First-principles data

GGA-PBEsol gives MnCo6Pt (P4/mmm) (remark: doubtful) a cell length a of 3.529 Å, a c-axis lattice parameter of 7.055 Å, a D_calc of 11.41 g/cm^3, an average nearest-neighbor distance ⟨dNN⟩ of 2.456 Å, a minimum first-shell distance around Mn of 2.443 Å and a longest Mn bond length in the first coordination shell of 2.495 Å. GGA-PBEsol gives 14H-SiC (P3m1) a cell length a of 3.085 Å, a c-axis lattice parameter of 35.31 Å, a D_calc of 3.204 g/cm^3, an average nearest-neighbor distance ⟨dNN⟩ of 1.889 Å, a minimum first-shell distance around Si of 1.888 Å and a longest Si bond length in the first coordination shell of 1.897 Å. Measurements on it find a = 3.08, c = 35.277 Å (diffraction). Measurements on SiC (phase not stated) find a density of 3.21 g/cm³ (300 K).